crystal	symmetry	theory	result	measured
clinopyroxene CrLiGe2O6	P21/c	BEEF-vdW	lattice constant a 9.692 Å; cell parameter along the b axis 8.844 Å; unit-cell parameter c 5.420 Å; lattice angle β 102.90 °	a = 9.792, b = 8.715, c = 5.335 Å (monoclinic pyroxene, low-temperature, 2 K, neutron powder diffraction, on the paper's own axes)
Pd(IO3)2	Pbca	LAK	lattice constant a 6.032 Å; cell parameter along the b axis 6.228 Å; unit-cell parameter c 15.034 Å	a = 5.839, b = 6.037, c = 15.071 Å (293 K, diffraction, on the paper's own axes)
Ag2Gd	I4/mmm	vdW-DF-cx	lattice constant a 3.706 Å; unit-cell parameter c 9.250 Å	a = 3.726 Å (C11 type)
orthorhombic I	Cmce	BEEF-vdW	lattice constant a 8.283 Å; cell parameter along the b axis 4.867 Å; unit-cell parameter c 9.913 Å	a = 7.265, c = 9.791 Å (on the paper's own axes)
β-sodium disulfide	P63/mmc	PBE0	lattice constant a 4.477 Å; unit-cell parameter c 10.273 Å	a = 4.494, c = 10.228 Å (β, Li2O2 type, X-ray diffraction)
Pd2EuSi2	I4/mmm	B3LYP	lattice constant a 4.364 Å; unit-cell parameter c 9.927 Å	a = 4.242, c = 9.88 Å (295 K, synchrotron powder X-ray diffraction)
C15 ZrCo2	Fd-3m	revPBE	lattice constant a 6.954 Å	a = 6.954 Å (MgCu2 type (C15), X-ray diffraction)
LaCsP4O12	P21	r2SCAN+D4	lattice constant a 7.235 Å; cell parameter along the b axis 9.298 Å; unit-cell parameter c 8.837 Å; lattice angle β 99.32 °	-
B2 IrSc	Pm-3m	r2SCAN+rVV10	lattice constant a 3.202 Å	a = 3.206 Å (diffraction)
tetragonal TlS	I4/mcm	revTPSS	lattice constant a 7.773 Å; unit-cell parameter c 6.858 Å	a = 7.77, c = 6.79 Å (TlSe type, normal conditions)
rock-salt LaS	Fm-3m	vdW-DF2	lattice constant a 6.038 Å	a = 5.854 Å
RbInS2	C2/c	r2SCAN+D4	lattice constant a 11.123 Å; cell parameter along the b axis 11.123 Å; unit-cell parameter c 15.641 Å; lattice angle β 100.36 °	a = 11.065, b = 11.064, c = 15.58 Å (single crystal, 153 K, single-crystal X-ray diffraction, on the paper's own axes)
RhSb3	Im-3	BEEF-vdW	lattice constant a 9.449 Å	a = 9.23 Å (CoAs3 type)
titanium trisulfide	P21/m	SCAN	lattice constant a 5.025 Å; cell parameter along the b axis 3.409 Å; unit-cell parameter c 9.019 Å; lattice angle β 97.64 °	a = 4.973, b = 3.405, c = 8.815 Å (powder XRD at room temperature, on the paper's own axes)
ilmenite cobalt titanate	-	LDA	lattice constant a 4.882 Å; unit-cell parameter c 13.116 Å	a = 5.066, c = 13.918 Å (ilmenite type, 298 K, X-ray diffraction)
monoclinic Ni3Ta	-	AM05	lattice constant a 4.480 Å; cell parameter along the b axis 5.053 Å; unit-cell parameter c 8.523 Å; lattice angle β 100.83 °	a = 4.532, b = 5.125, c = 8.632 Å (quoted cell, on the paper's own axes)
CrF2	P21/c	rVV10	lattice constant a 3.651 Å; cell parameter along the b axis 4.639 Å; unit-cell parameter c 5.520 Å; lattice angle β 121.35 °	a = 3.513, b = 4.713, c = 5.565 Å (293 K, powder XRD, on the paper's own axes)
Cs2TeI6	Fm-3m	r2SCAN	lattice constant a 11.904 Å	a = 11.589 Å (10 K, time-of-flight neutron powder diffraction)
chalcopyrite CuAlS2	I-42d	r2SCAN	lattice constant a 5.291 Å; unit-cell parameter c 10.473 Å	a = 5.323, c = 10.44 Å (chalcopyrite, 298 K)
antimony tetroxide	Pna21	AM05	lattice constant a 5.496 Å; cell parameter along the b axis 4.857 Å; unit-cell parameter c 11.838 Å	a = 5.436, b = 4.81, c = 11.76 Å (diffraction, on the paper's own axes)
Heusler SnZrPd2	-	HSE06+D3	lattice constant a 6.476 Å	a = 6.561 Å (cubic MnCu2Al-type full Heusler, 300 K, powder XRD)
LaOBr	P4/nmm	revPBE+D3	lattice constant a 4.138 Å; unit-cell parameter c 7.346 Å	a = 4.159, c = 7.392 Å
Mn2O3	Pbca	r2SCAN	lattice constant a 9.435 Å; cell parameter along the b axis 9.433 Å; unit-cell parameter c 9.419 Å	a = 9.412, b = 9.418, c = 9.423 Å (diffraction, on the paper's own axes)
LiMgVO4	Cmcm	HSE06+D3	lattice constant a 5.566 Å; cell parameter along the b axis 8.479 Å; unit-cell parameter c 6.139 Å	a = 5.628, b = 8.612, c = 6.238 Å (293 K, diffraction, on the paper's own axes)